Pd12Au3Sb (space group Im-3m) | r²SCAN | net magnetic moment μ: 0.00 Bohr magnetons per atom
Na3GdI6 (space group C2) | an estimate of Ce³⁺'s light (PBEsol ΔSCF and a learned potential's force constants, scaled to measurement) | predicted energy of the 5d–4f luminescence of Ce³⁺: 3.23 eV
YB3O6 (space group C2), (11-1)-oriented surface | r²SCAN | surface energy γ: 1.02 J/m^2
Ag2HgSnSe4 (space group Pmn21), start: HSE06 | G0W0 from HSE06 | lowest direct HSE06+G0W0 bandgap: 0.61 eV | G0W0 offset of the lowest direct gap above the band gap (HSE06 starting point): 0.00 eV